{"compound": "AlB2-type B2Sc", "space_group": "P6/mmm", "system": "(0001)-plane biaxial strain: -1.6%", "method": "TM", "V/N [A^3/atom]": 9.7, "measured": "unstrained B2Sc (P6/mmm): volume = 10.08 Å³/atom (diffraction)"}
{"compound": "Mn5Hg3S8", "space_group": "P3m1", "method": "HSE06", "remark": "not the ground state", "magnetization M [Bohr magnetons per atom]": 1.56}
{"compound": "Ta2TiSi3C6", "space_group": "P3m1", "system": "+1.2% shear strain between [0001] and [11-20]", "method": "HISS", "computed band gap [eV]": 0.00}
{"compound": "Al5LaY4", "space_group": "P4/mmm", "method": "r2SCAN", "ρ [g/cm3]": 4.314, "mean nearest-neighbour (NN) spacing [Å]": 3.136, "unit-cell edge length a [Å]": 3.646, "lattice parameter c [Å]": 18.23, "La-site bond length averaged over the 8 nearest neighbours [Å]": 3.301}